We ran CHGNet 0.3.0 (machine-learned potential) on copper aluminum chromium sulfide (CuAlCr4S8) [F-43m, #216] (+0.75% (001) biaxial strain) (remark: without LO-TO splitting) and found that its highest-frequency Γ mode without LO–TO splitting is 311 cm-1. When In2GaP3 [I-4m2] (-3% biaxial strain in the (110) plane, other dimensions held) is calculated with PET-MAD-S 1.6 (machine-learned potential) (remark: without LO-TO splitting), the highest-frequency Γ mode without LO–TO splitting is 369 cm-1. When t-zirconium(IV) oxide ((001) biaxial strain, ε_∥ = +2.4%, ε_⊥ = 0) is calculated with rigid-ion Morse (force field) (remark: doubtful; without LO-TO splitting), the highest-frequency Γ mode without LO–TO splitting is 705 cm-1. Measurements on unstrained ZrO2 (tetragonal, P42/nmc) find a highest zone-centre phonon of 648 cm⁻¹ (powder, Raman spectroscopy). We ran PET-OMat-S (machine-learned potential) on NaTl (sodium thallide) [Fd-3m, #227] (remark: without LO-TO splitting) and found that its highest-frequency Γ mode without LO–TO splitting is 145 cm-1. We ran PET-MAD-S 1.6 (machine-learned potential) on B1 lithium chloride (-2% (001) biaxial strain) (remark: without LO-TO splitting) and found that its highest-frequency Γ mode without LO–TO splitting is 234 cm-1. In the lab, LiCl (Fm-3m) shows a highest zone-centre phonon of 201 cm⁻¹ (film, far-infrared transmission). We ran CHGNet 0.3.0 (machine-learned potential) on cadmium zinc mercury telluride (CdZnHg2Te4) [P-42m, #111] (uniaxial strain ∥ [001]: +3%, transverse dimensions constant) (remark: without LO-TO splitting) and found that its highest-frequency Γ mode without LO–TO splitting is 127 cm-1. When cubic Laves phase SrAl2 is calculated with PBEsol (remark: without LO-TO splitting), the highest-frequency Γ mode without LO–TO splitting is 304 cm-1. When Ca2CoAg intermetallic [P4/mmm, #123] is calculated with MACE-MPA-0 (machine-learned potential) (remark: without LO-TO splitting), the highest-frequency Γ mode without LO–TO splitting is 185 cm-1. We ran GFN1-xTB (tight binding) on GeSi2 [I-4m2, #119] (uniaxial strain ε = -2% along [001]) (remark: without LO-TO splitting) and found that its highest-frequency Γ mode without LO–TO splitting is 439 cm-1. We ran GFN1-xTB (tight binding) on Ga7P5As2 [R3m] (remark: without LO-TO splitting) and found that its highest-frequency Γ mode without LO–TO splitting is 334 cm-1. We ran PBE on CdHgSe2 [P-4m2] (-4.5% biaxial strain in the (001) plane, other dimensions held) (remark: without LO-TO splitting) and found that its highest-frequency Γ mode without LO–TO splitting is 195 cm-1. When B2 RuAl [Pm-3m] (-2.4% uniaxial strain along [110]) is calculated with PBE (remark: without LO-TO splitting), the highest-frequency Γ mode without LO–TO splitting is 331 cm-1. We ran MACE-MPA-0 (machine-learned potential) on Pb2ZrTiO6 [Pmm2] (+0.5% biaxial strain in the (001) plane) (remark: without LO-TO splitting) and found that its highest-frequency Γ mode without LO–TO splitting is 733 cm-1. When AlB2-type scandium diboride is calculated with RPBE (remark: without LO-TO splitting), the highest-frequency Γ mode without LO–TO splitting is 751 cm-1. We ran LDA on Y3C2Br [P-3m1, #164] (-0.75% (0001) biaxial strain) (remark: without LO-TO splitting) and found that its highest-frequency Γ mode without LO–TO splitting is 554 cm-1. We ran PBEsol on B2 CuPd (remark: without LO-TO splitting) and found that its highest-frequency Γ mode without LO–TO splitting is 223 cm-1. We ran PBEsol on SrTiO3 (strontium titanium trioxide) [R3m, #160] (remark: without LO-TO splitting) and found that its highest-frequency Γ mode without LO–TO splitting is 544 cm-1. In the lab, SrTiO3 (cubic perovskite, Pm-3m) shows a highest zone-centre phonon of 544 cm⁻¹ (single crystal, 300 K, infrared ellipsometry). When delta′-LiAl3 [Pm-3m, #221] is calculated with PBE (remark: without LO-TO splitting), the highest-frequency Γ mode without LO–TO splitting is 363 cm-1. We ran PBE+D3(BJ) on Be3CS [P3m1, #156] (-2.4% (0001) biaxial strain) (remark: without LO-TO splitting) and found that its highest-frequency Γ mode without LO–TO splitting is 765 cm-1. We ran MACE-MPA-0+D3(BJ) (machine-learned potential) on Rb5SeCl3 [P-62m, #189] (remark: without LO-TO splitting) and found that its highest-frequency Γ mode without LO–TO splitting is 170 cm-1. When Ca2NdIn intermetallic [Fm-3m, #225] is calculated with MACE-MPA-0 (machine-learned potential) (remark: without LO-TO splitting), the highest-frequency Γ mode without LO–TO splitting is 137 cm-1. When cesium copper gallium iodide (Cs2CuGaI6) [Fm-3m, #225] is calculated with PET-MAD-S 1.6 (machine-learned potential) (remark: without LO-TO splitting), the highest-frequency Γ mode without LO–TO splitting is 128 cm-1. We ran PET-OMat-S (machine-learned potential) on wurtzite aluminium nitride (remark: without LO-TO splitting) and found that its highest-frequency Γ mode without LO–TO splitting is 704 cm-1. When AlN (F-43m) is measured, the highest zone-centre phonon is 646 cm⁻¹ (film, infrared spectroscopic ellipsometry). When Fe5Co6Pt2Ni intermetallic [P4mm, #99] is calculated with EAM (force field) (remark: without LO-TO splitting), the highest-frequency Γ mode without LO–TO splitting is 294 cm-1.